DFT results

Cu₃Ru₅ (Im3̄m), at 2 GPa
functional: DFT-PBEsol
mean atomic volume: 13 Å³ per atom

In2NAs (Pm)
functional: DFT-PBEsol
average DOS within approximately ±0.4 eV of the Fermi level: 0.126 states/eV per atom

Ga₂InHg₃C₃ (P6̄2m)
functional: DFT-PBE
remark: doubtful
average DOS within approximately ±0.2 eV of the Fermi level: 0.183 states/eV per atom

ordered InSb₀.₆As₀.₄ (I4̄m2), -0.75% biaxial strain in the (001) plane
functional: DFT-PBE
mean atomic volume: 33 Å³ per atom

NbCrSi (P-62m)
functional: MACE-MPA-0 (machine-learned potential)
mean atomic volume: 14 Å³ per atom

BiNbLi₂O₆ (R3̄)
functional: MACE-MPA-0 (machine-learned potential)
formation energy per atom: -2.0 eV per atom

B2 TlBr
functional: HSE06@PBE
calculated minimum vertical band gap: 2.267 eV
measured: smallest direct gap 3.02 eV

corundum-type Ga₂O₃, +2% biaxial strain in the (0001) plane, other dimensions held
functional: PET-OMat-S (machine-learned potential)
remark: without LO-TO splitting
highest Γ-point phonon frequency: 603 cm^-1
measured: Ga2O3 (corundum, R-3c): highest zone-centre phonon 686.7 cm⁻¹ (film, Raman scattering)

elpasolite AlNaK₂F₆, +1% biaxial strain in the (110) plane
functional: revPBE+D3(BJ)
strain energy Es: 0.833 meV/atom
average in-plane stress (tensile positive): 0.894 GPa

HfZrO4 (P21), +2.4% biaxial strain in the (001) plane
functional: DFT-PBEsol
average in-plane stress (tensile positive): 10.23 GPa

TiHgCs₂F₆ (Fm3̄m), at 3 GPa
functional: DFT-PBEsol
mean atomic volume: 20 Å³ per atom

ReSeTe (P3̄m1)
functional: PBE+D3(BJ)
average DOS within approximately ±0.2 eV of the Fermi level: 0.759 states/eV per atom
G_VRH: 21.95 GPa
Young's modulus E in the Hill approximation: 56.35 GPa
C11: 85.57 GPa
C12: 3.60 GPa
C13: 37.16 GPa

CSi₅ (P6̄m2), +0.5% biaxial strain in the (0001) plane
functional: SevenNet-0 (machine-learned potential)
strain energy Es: 0.358 meV/atom
average in-plane stress (tensile positive): 0.697 GPa

PtZrS₄ (P2/m), +1.5% uniaxial strain along [010]
functional: PET-MAD-S 1.6+D3(BJ) (machine-learned potential)
mean atomic volume: 21 Å³ per atom

ordered Hf₀.₇₅Ti₀.₂₅Se₂ (Cmmm)
functional: DFT (LDA)
mean atomic volume: 22 Å³ per atom

ordered Cd₀.₅Zn₀.₅Te (R3m)
functional: PET-OMat-S (machine-learned potential)
mean atomic volume: 33 Å³ per atom

TiSiO₄ (Cmmm)
functional: SevenNet-l3i5 (machine-learned potential)
bulk elastic modulus: 222 GPa

AlGa₂NP₂ (P3m1), on the lattice of In2AlNP2
functional: MACE-MPA-0 (machine-learned potential)
G_VRH: 16.95 GPa
Young's modulus E in the Hill approximation: 45.47 GPa
C11: 68.30 GPa
C12: 54.95 GPa
C13: 17.07 GPa
C33: 114.4 GPa

stannite CdCu₂SiTe₄ (I4̄2m)
functional: DFT-r2SCAN
remark: without LO-TO splitting
highest Γ-point phonon frequency: 352 cm^-1

ScBiMn2O6 (R3), +3.6% uniaxial strain along [0001]
functional: MACE-MPA-0 (machine-learned potential)
strain energy Es: 6.679 meV/atom
uniaxial stress (tension positive): 4.655 GPa

CrMnO4 (Cmmm), -2.25% uniaxial strain along [100], other dimensions held
functional: PET-OMat-S (machine-learned potential)
strain energy Es: 7.051 meV/atom
uniaxial stress (tension positive): -10.56 GPa

MnRh (Pm-3m)
functional: DFT-PBEsol
average DOS within approximately ±0.2 eV of the Fermi level: 0.783 states/eV per atom
Fermi velocity averaged over the Fermi surface: 3.837 10⁵ m/s
spin polarization near EF: 76.25 %
highest spin moment of any atom: 3.381 μ_B
measured: MnRh (tetragonal CuAu (L1_0) type, P4/mmm): ordered moment 2.3 μB (for Mn, 77 K, neutron diffraction)

Tl₃In₃LuMg (P4̄m2)
functional: PET-OMat-S (machine-learned potential)
G_VRH: 10.87 GPa
Young's modulus E in the Hill approximation: 29.85 GPa
C11: 58.34 GPa
C12: 33.13 GPa
C13: 29.56 GPa
C33: 53.66 GPa

VNbS4 (Cmmm), at 8 GPa
functional: DFT (LDA)
mean atomic volume: 17 Å³ per atom